Simulation summary

According to PBE+D3, dolomite CaMg(CO3)2 has a formation energy per atom of -2.22 eV atom⁻¹. In experiments on it, the formation enthalpy is -2326.3 kJ/mol (dolomite, 298 K).
According to LAK, Fe2CoGa (space group F-43m) has a formation energy per atom of -0.04 eV atom⁻¹.
At the vdW-DF2 level, kyawthuite (BiSbO4) (space group C2/c) shows a calculated E_g of 1.98 eV.
According to PBE0, Sr2YbNbO6 (space group P21/c) (remark: of the electrons alone, at long wavelengths) has an optical index n of 2.01 and a birefringence Δn of 0.00821.
According to BEEF-vdW, rhombohedral copper chromium oxide CuCrO2 (space group #166) has a volume per atom of 11.3 Å³/atom. Experimentally, CuCrO2 (R-3m) has a volume of 10.91 Å³/atom (diffraction).
At the PBE0 level, wulfenite (PbMoO4) (space group #88) (remark: without LO-TO splitting) shows a highest phonon wavenumber at q = 0 (without LO–TO splitting) of 921 cm^-1. Measurements on it find a highest zone-centre phonon of 866 cm⁻¹ (powder, Raman).
At the r2SCAN+D3 level, monoclinic Ce1 Na1 P2 Se6 (space group #14) shows a unit-cell edge length a of 12.086 Å, a b of 7.673 Å, a lattice constant c of 11.670 Å and a unit cell parameter beta of 111.79 degrees.
At the revPBE+D3 level, orthorhombic barium cobalt fluoride BaCoF4 (space group #36) shows a formation energy per atom of -2.76 eV atom⁻¹.
At the PBE+D3 level, Ni2SiO4 (space group Fd-3m) (remark: D3 may have made this false) shows a unit-cell edge length a of 8.077 Å. In experiments on it, a = 8.044 Å (single crystal, 296 K, single-crystal X-ray diffraction at 23 C).
At the optB88-vdW level, skutterudite IrAs3 shows an elastic stiffness c33 of 249 GPa, an elastic stiffness c44 of 78.5 GPa and an elastic stiffness c66 of 78.5 GPa.
At the rVV10 level, Heusler Ni2VGa shows a volume per atom of 12.4 Å³/atom. In the lab, it shows a volume of 12.23 Å³/atom (diffraction).
According to r2SCAN+D4, rock-salt KBr (space group Fm-3m) has a volume per atom of 35.6 Å³/atom. Measurements on KBr (Fm-3m) find a volume of 35.94 Å³/atom (diffraction).
According to PBE, fergusonite LaNbO4 has a formation energy per atom of -3.15 eV atom⁻¹.
At the r2SCAN+rVV10 level, Ta4AlC3 MAX phase shows a cohesion energy of 8.21 eV atom⁻¹.
According to r2SCANh, Pb2O3 (space group P21/c) (on the r2SCAN structure) has a calculated E_g of 1.98 eV.
According to r²SCAN, orthorhombic LuFeO3 (space group Pnma) has a volume per atom of 10.9 Å³/atom. Experiment gives it a volume of 10.94 Å³/atom (diffraction).